Calculated properties

* triclinic CH$_2$N$_4$ [P1, triclinic], at a pressure of 6 GPa: r2SCAN+D3(BJ) cell volume per atom 8.2 Å³/atom
* trigonal AlIn$_2$N$_3$ [P$\bar{3}$m1, trigonal], -1.6% biaxial strain parallel to (0001): PBEsol cell volume per atom 10.8 Å³/atom
* rhombohedral Al$_2$B$_3$P$_4$Sb [R3m, rhombohedral]: r2SCAN cell volume per atom 16.5 Å³/atom
* rhombohedral Li$_7$O$_6$Ta [R3, rhombohedral], +1.2% [0001] uniaxial strain: AM05 cell volume per atom 9.4 Å³/atom
* SnGe4C [I-4m2], at 1 GPa: SOGGA cell volume per atom 19.9 Å³/atom
* tetragonal Br$_2$CdCl$_2$Cs$_2$ [I4/mmm, tetragonal]: PET-OMat-S+D3(BJ) (machine-learned potential) cell volume per atom 35.8 Å³/atom
* tetragonal AsB$_2$Sb [P$\bar{4}$m2, tetragonal], -1.5% [001] uniaxial strain: PBEsol cell volume per atom 15.6 Å³/atom
* rhombohedral As$_4$Ga$_3$In$_2$Sb [R3m, rhombohedral]: HSE06 cell volume per atom 26.4 Å³/atom
* trigonal Al$_4$As$_3$B$_2$P$_3$ [P3m1, trigonal]: mBEEF cell volume per atom 18.6 Å³/atom
* tetragonal AuCaCuGe$_2$ [I$\bar{4}$m2, tetragonal]: HSE06 cell volume per atom 19.1 Å³/atom
* monoclinic Hf$_2$PtSe$_3$Te$_3$ [Cm, monoclinic], -1% [010] uniaxial strain: r2SCAN+D3(BJ) cell volume per atom 26.7 Å³/atom
* GaAl3BP5 [R3m]: GFN1-xTB (tight binding) cell volume per atom 19.8 Å³/atom
* Ge4Si [I4/mmm]: MACE-MPA-0 (machine-learned potential) cell volume per atom 19.1 Å³/atom
* rhombohedral Bi$_4$Ir$_4$Se$_3$Te [R3, rhombohedral]: HSE06 cell volume per atom 21.5 Å³/atom
* BaZnTe2O7 [Ama2], at 5 GPa: PBEsol cell volume per atom 13.3 Å³/atom [experiment: BaZnTe2O7 (Ama2) at ambient pressure: volume = 14.12 Å³/atom (296 K, diffraction)]
* orthorhombic Al$_3$CuPtRh [Pmm2, orthorhombic]: HISS cell volume per atom 16.1 Å³/atom
* rhombohedral CaCd$_2$Se$_4$Zn [R3m, rhombohedral]: HSE06 cell volume per atom 29.0 Å³/atom
* tetragonal lithium zinc arsenide (LiZnAs) [P4/nmm, tetragonal]: PET-MAD-S 1.6 (machine-learned potential) cell volume per atom 17.2 Å³/atom
* rhombohedral RuTa$_2$W$_4$ [R$\bar{3}$m, rhombohedral]: SOGGA cell volume per atom 15.8 Å³/atom
* monoclinic Pd$_5$Sn [C2/m, monoclinic], +3% biaxial strain parallel to (010): PBEsol cell volume per atom 15.5 Å³/atom
* rhombohedral InOY$_2$ [R$\bar{3}$m, rhombohedral]: r2SCAN cell volume per atom 20.6 Å³/atom
* monoclinic LuO$_4$Y [Cm, monoclinic]: PBEsol cell volume per atom 12.3 Å³/atom
* tetragonal Br$_6$HfRb$_2$ [I4/m, tetragonal]: r2SCAN cell volume per atom 34.6 Å³/atom
* HfCrSi2C4 [P3m1]: PBEsol cell volume per atom 11.7 Å³/atom
* hexagonal B$_4$VZr [P6/mmm, hexagonal], 1/1 superlattice: PET-MAD-S 1.6 (machine-learned potential) cell volume per atom 9.0 Å³/atom
* cubic GaRu$_2$V [Fm$\bar{3}$m, cubic]: r2SCAN cell volume per atom 13.4 Å³/atom
* rhombohedral Br$_2$CaHg [R$\bar{3}$m, rhombohedral]: r2SCAN cell volume per atom 36.7 Å³/atom
* monoclinic InS$_3$Sb [C2/m, monoclinic]: PET-OMAD-S+D3(BJ) (machine-learned potential) cell volume per atom 22.4 Å³/atom
* trigonal F$_6$FeInPb [P3m1, trigonal]: r2SCAN+rVV10 cell volume per atom 14.4 Å³/atom
* orthorhombic copper(I) dicyanamide (CuC$_2$N$_3$) [Cmcm, orthorhombic], -1% biaxial strain parallel to (001): rVV10 cell volume per atom 13.2 Å³/atom
* trigonal LiNaSe$_2$Zn [P3m1, trigonal]: PBEsol cell volume per atom 20.6 Å³/atom
* monoclinic BaGeS$_2$ [Pm, monoclinic]: PBEsol cell volume per atom 25.2 Å³/atom